At the PBE level, IrAl3 (Pmm2, no. 25) shows an average DOS within approximately ±0.2 eV of the Fermi level of 0.241 states/eV per atom, an average vF of 4.902 10⁵ m/s, a modulus of rigidity (Hill average) of 41.90 GPa, an aggregate Young's modulus Y (VRH) of 114.7 GPa, a Poisson's ratio (Hill) of 0.369 and a longitudinal wave velocity of the polycrystalline aggregate of 5.098 km/s.
At the optB86b-vdW level, B27-titanium monoboride (+3% biaxial strain parallel to (100)) shows an average DOS within approximately ±0.2 eV of the Fermi level of 0.567 states/eV per atom.
According to PBE+D3(BJ), Mn5SbO12 (C2/m, no. 12) (+3.6% biaxial strain parallel to (001)) has a net magnetization of 0.8 Bohr magnetons per atom.
At the rev-vdW-DF2 level, ScGe2GaTe5 (P3m1, no. 156) shows a V/N of 28 Å^3/atom.
In the lab, Pt (Fm-3m) shows a volume of 15.09 Å³/atom (diffraction). At the PBE level, Pt (platinum) shows a V/N of 16 Å^3/atom.
At the WC level, a sheet of TaMoS4 (+0.8% biaxial strain in its plane) shows a work function φ of 6.1 eV.
When Ga2Cu (P4/mmm) is measured, the volume is 15.59 Å³/atom (diffraction). According to PET-OMat-S (machine-learned potential), Ga2Cu (P4/mmm, no. 123) has a V/N of 17 Å^3/atom.
At the r²SCAN level, CuPt-ordered In0.5Ga0.5Sb (-0.75% biaxial strain parallel to (0001)) (remark: without LO-TO splitting) shows a top zone-centre optical mode of 209 1/cm.
At the PBE level, MgFe2P (Pnma, no. 62) shows a max. atomic spin moment ms of 1.790 μ_B.
In experiments on unstrained CuAlO2 (P63/mmc), the volume is 9.99 Å³/atom (diffraction). At the rigid-ion Morse (force field) level, 2H-copper aluminum oxide (uniaxial strain ∥ [0001]: -4.5%) shows a V/N of 10 Å^3/atom.
According to MACE-MPA-0 (machine-learned potential), HfWCGe (R3m) has a B0 of 162 GPa.
In the lab, unstrained CdS (sphalerite, F-43m) shows a band gap of 2.42 eV (298 K). At the PBE level, zinc blende cadmium sulfide (F-43m, no. 216) (uniaxial strain ∥ [111]: -1%) shows a calculated VBM–CBM gap of 1.0 eV.